## HfTi$_2$N$_3$ [C2/c]
PET-OMat-S (machine-learned potential) results
energy of formation: -1.8 eV per atom

## LaYAl$_2$O$_6$ [R32]
SevenNet-0 (machine-learned potential) results
volume: 11 Å³ per atom

## HfO$_2$ [P4$_2$/nmc], at 7.5 GPa
HSE06@PBE results
calculated smallest direct gap: 6.564 eV
experiment: HfO2 (phase not stated) at ambient pressure: smallest direct gap = 5.9 eV

## clinoenstatite (MgSiO3) [P21/c], -1.6% biaxial strain in the (010) plane
SevenNet-l3i5 (machine-learned potential) results
volume: 11 Å³ per atom
experiment: unstrained MgSiO3 (P21/c): volume = 10.39 Å³/atom (diffraction)

## InAlB2N4 [Pm], +1% biaxial strain in the (010) plane
DFT-PBE results
mean electron mass: 0.29 electron masses

## V$_2$MoReS$_8$, sheet, +4.5% uniaxial strain in its plane, at right angles to a shortest lattice vector
DFT-r2SCAN results
work function: 5.9 eV

## FeRuTe4 [P2/m], +2% uniaxial strain parallel to [010]
DFT (LDA) results
longest distance from Fe to its first shell of neighbours: 2.552 Å
mean transverse strain: -0.494 %

## Ga4PAs2Sb [Pm], -3.6% biaxial strain in the (001) plane
DFT-PBE results
energy relative to the unstrained cell: 27.57 meV/atom
mean in-plane stress, positive in tension: -5.037 GPa

## Ge$_2$SSe [P1]
DFT-PBEsol results
remark: doubtful: it includes the strain energy of another functional's geometry
energy relative to the Pm order: -0.240 meV/atom

## half-Heusler TiCoSb [F$\bar{4}$3m], +1.2% uniaxial strain along [110]
DFT (LDA) results
energy relative to the unstrained cell: 1.526 meV/atom
uniaxial stress, positive in tension: 2.431 GPa

## In3GaSb4 [R3m]
MACE-MPA-0 (machine-learned potential) results
volume: 35 Å³ per atom

## MnFe$_2$Ni$_3$ [P4/mmm]
DFT-PBE results
lattice constant a: 2.519 Å
lattice constant c: 10.74 Å
density: 8.346 g/cm³
mean distance to the nearest neighbour: 2.519 Å